Simulation summary

| crystal | space group | system | theory | remark | result | experiment |
|---|---|---|---|---|---|---|
| La6Tl4AlGa | C2/m, monoclinic | - | r2SCAN meta-GGA | - | density 8.019 g/cm³; mean distance to the nearest neighbour 3.351 Å; lattice constant a 16.65 Å; lattice constant b 5.539 Å; lattice constant c 9.603 Å; β of the conventional cell 125.2 ° | - |
| Sr2LaRuO6 | R-3, rhombohedral | - | GAM | not the ground state | mean electron mass 0.98 electron masses | - |
| LuPtP | P-6m2, hexagonal | using the YPtP cell parameters | HSE06 hybrid DFT | - | lowest optical phonon at the zone centre (negative if imaginary) 57.84 cm⁻¹ | - |
| Cd2GeSe4 | I-4, tetragonal | - | r2SCAN meta-GGA | - | theoretical band gap 1.44 eV | - |
| CaAg2Se2 | P-3m1 | - | HSE06 hybrid DFT | - | density 5.882 g/cm³; mean distance to the nearest neighbour 2.797 Å; lattice constant a 4.362 Å; lattice constant c 7.089 Å; mean distance from the Ca site to its 6 nearest neighbours 2.988 Å | - |
| Nb2WRuC4 | P3m1 | - | DFT (PBEsol) | - | lowest optical phonon at the zone centre (negative if imaginary) 99.57 cm⁻¹; resistivity from phonons at 300 K (in the basal plane) 24.12 μΩ cm; resistivity from phonons at 300 K (along c) 159.7 μΩ cm; electron-phonon coupling constant λ 0.437; electrons' mean free path at 300 K 4.720 nm | - |
| CaAuF5 | P-1, triclinic | (001)-plane biaxial strain: +1%, cell clamped out of plane | DFT (PBEsol) | - | static permittivity 5.5 | - |
| VNbMo4 | P-3m1, trigonal | - | DFT (PBEsol) | - | shear modulus (Hill average) 102.5 GPa; Young's modulus (Hill average) 270.7 GPa; elastic constant C11 387.6 GPa; elastic constant C12 171.8 GPa; elastic constant C13 197.3 GPa; elastic constant C33 348.0 GPa | - |
| Ag2HgGeS3Se | Cm | - | DFT (PBEsol) | - | volume 23.2 Å³ per atom | - |
| HCl | P63mc | - | HSE06 hybrid DFT | - | volume 26.1 Å³ per atom | HCl (Cmc21): volume 19.77 Å³/atom (diffraction) |
| CoAuNi | I4mm | - | r2SCAN+SOC | - | density of states within about 0.2 eV of the Fermi level 0.827 states/eV per atom; largest spin moment on one atom 2.021 μB; largest orbital moment on one atom, in size 0.082 μB | - |
| LaNb2Ru3 | P4/mmm, tetragonal | (100) in-plane biaxial strain of +2.4% | HSE06 hybrid DFT | - | density of states within about 0.2 eV of the Fermi level 0.534 states/eV per atom; energy relative to the unstrained cell 22.77 meV/atom; mean in-plane stress, positive in tension 8.168 GPa | - |